Calculated properties

Nb4InGaB2 (space group P-6m2, No. 187)
functional: PBEsol
N(E) within ~0.4 eV of E_F: 0.327 states/eV per atom

BaVS3 (space group Cmc21, No. 36)
functional: MACE-MPA-0 (machine-learned potential)
average volume per atom: 22 Å³/atom
measured: volume = 21.73 Å³/atom (diffraction)

Ca3Cu2Mn2Sb4 (space group P-3m1, No. 164), neutral Sb vacancy (3-fold site), 33-atom supercell
functional: r2SCAN
N(E) within ~0.4 eV of E_F: 0.269 states/eV per atom
net spin magnetisation per cell: 0.023 Bohr magnetons
max. atomic spin moment m_s: 4.346 Bohr magnetons

CaCO3 (space group P-1, No. 2), (001) face, t_film = 12.5 Å
functional: r²SCAN+rVV10
surface energy γ: 0.5 J m-2
measured: CaCO3 (R-3c): surface energy = 0.23 J/m² (single crystal, solid-vapour)

Hf6Zn4InPb (space group I4/mmm, No. 139)
functional: MACE-MPA-0 (machine-learned potential)
average volume per atom: 20 Å³/atom

IrIn5 (space group I4/mcm, No. 140)
functional: r2SCAN
average volume per atom: 23 Å³/atom

Y8SiAs4S3 (space group R-3m, No. 166), As-site Bi (site 1 of 2), 1 in every 8 substituted
functional: SG4
remark: doubtful: it includes the strain energy of another functional's geometry
substitutional energy: 1.8 eV

Ti2CuAl4 (space group R3m, No. 160), (11-20) face, t_film = 5.6 Å
functional: PBEsol
N(E) within ~0.2 eV of E_F: 0.881 states/eV per atom

SnPtGe (space group F-43m), Bi substituting for Ge, 1 in 8
functional: SCAN+rVV10
remark: doubtful: it includes the strain energy of another functional's geometry
substitutional energy: 1.2 eV

MgAl2O4 (space group I41/amd), As substituting for O, 1 in 16
functional: HSE06
remark: doubtful: it includes the strain energy of another functional's geometry
substitutional energy: 10.1 eV

PbHgZn2Te4 (space group Pmm2, No. 25), neutral native Pb interstitial, 32-atom cell, μ_i = μ_i(pure element)
functional: r2SCAN
formation energy E_f: 1.1 eV

UPt3 (space group P63/mmc), (0001) surface, 5.0 Å film
functional: r2SCAN
electron work function: 4.3 eV

VCr2Mn3 (space group P4/mmm, No. 123), neutral Mn-on-vanadium antisite defect, 24-atom supercell
functional: r2SCAN
remark: doubtful
average displacement of first-nearest-neighbor atoms away from the defect site: -0.011 Å
largest displacement of a host atom: 0.049 Å

TaNb2MoAs4 (space group P1)
functional: r2SCAN
bulk modulus B: 181 GPa

Ta2RuCoSi2 (space group R-3m, No. 166), (11-20) face, t_film = 7.8 Å
functional: r2SCAN
electron work function: 4.5 eV

Ba4Ag2Ga (space group R-3m, No. 166), Ag-site Pt, 1 in every 8 substituted
functional: PBEsol
N(E) within ~0.4 eV of E_F: 0.806 states/eV per atom

LaCoO3 (space group Pnma, No. 62), (100) face, t_film = 5.3 Å
functional: r2SCAN
electron affinity: 4.1 eV

MnIrCoAl (space group F-43m, No. 216), (110) face, t_film = 4.1 Å
functional: PBEsol+SOC
electron work function: 4.8 eV

Cs2Li2SeS (space group P-1, No. 2)
functional: WC
theoretical energy band gap: 2.0 eV

LaRuIn (space group P-62m), (10-10) surface, 19.3 Å film
functional: PET-OMAD-S (machine-learned potential)
surface energy γ: 1.0 J m-2

Sr2Mg4Sn3Bi (space group P-4m2, No. 115), neutral Mg-on-Sn antisite defect (5-fold site), 30-atom supercell
functional: PBEsol
N(E) within ~0.4 eV of E_F: 0.294 states/eV per atom

O1-NiO2, O-site Se, 1 in every 18 substituted
functional: GW (G0W0@HSE06)
theoretical widest band gap in the vicinity of the Fermi level: 1.714 eV
theoretical E_LUMO − E_HOMO: 1.714 eV

Cs2Rb2HgBi2 (space group R-3m), (11-20) surface, 9.5 Å film
functional: HSE06
electron affinity: 2.3 eV

Au2Cu2AlIn3Te8 (space group C2, No. 5)
functional: vdW-DF3-opt2
remark: doubtful: it includes the strain energy of another functional's geometry
energy relative to the composition-weighted average of AuCuIn2Te4 and AuCuAl2Te4 in their I-4 forms: 5.868 meV per atom

RbZnP (space group P-6m2, No. 187), (11-20) face, t_film = 6.1 Å
functional: MACE-MPA-0 (machine-learned potential)
surface energy γ: 0.4 J m-2

CaB2S4 (space group Cc, No. 9), neutral B-on-S antisite defect (site 2 of 4), 42-atom supercell
functional: DSH
remark: doubtful: the result may have an error that comes from the set-up or the analysis
max. atomic spin moment m_s: 0.225 Bohr magnetons

Zn3Al (space group P4/mmm, No. 123), (110) face, t_film = 11.8 Å
functional: r2SCAN
electron work function: 4.5 eV

MAX-phase Mo2GaC, C-site S, 1 in every 8 substituted
functional: PBEsol
substitutional energy: 1.1 eV

HfTi2O6 (space group P1, No. 1), neutral O vacancy (site 1 of 6), 36-atom supercell
functional: r2SCAN
remark: doubtful: two programs disagree under PBEsol
net spin magnetisation per cell: 2 Bohr magnetons

Y3Au2Zn, (110) film, about 13 Å thick, with Ag for the outermost Au
functional: optPBE-vdW
N(E) within ~0.2 eV of E_F: 0.849 states/eV per atom

Ti2IrO5 (space group C2/m), neutral Ti vacancy (site 1 of 2), 48-atom cell
functional: PBEsol
N(E) within ~0.4 eV of E_F: 0.309 states/eV per atom
net spin magnetisation per cell: 0.000 Bohr magnetons
max. atomic spin moment m_s: 0.000 Bohr magnetons

CrNi5 (space group P4/mmm, No. 123)
functional: MACE-MPA-0 (machine-learned potential)
average volume per atom: 11 Å³/atom